Calculated properties

r²SCAN run on Au₂CaSi [Pnma, orthorhombic] finished: V/N = 20 Å^3/atom
HSE run on CuAg₂SbS₄ [Pmn2₁, orthorhombic] finished: V/N = 23 Å^3/atom
r²SCAN run on V₅Sr₂O₉ [P4/mmm, tetragonal], no spin finished: V/N = 11 Å^3/atom
r²SCAN run on thallium(III) oxide [P2₁/m, monoclinic] finished: V/N = 14 Å^3/atom; vs experiment: Tl2O3 (Ia-3): volume 14.61 Å³/atom (diffraction)
r2SCAN+rVV10 run on Sr3Sc2O6 [I4/mmm] finished: V/N = 15 Å^3/atom
r²SCAN run on GaHf₂Si [P2₁/m, monoclinic] finished: V/N = 18 Å^3/atom
r²SCAN run on AlAuCa [Pnma, orthorhombic] finished: V/N = 21 Å^3/atom
r2SCAN0 run on Hf7TiO16 [F-43m], no spin finished: V/N = 11 Å^3/atom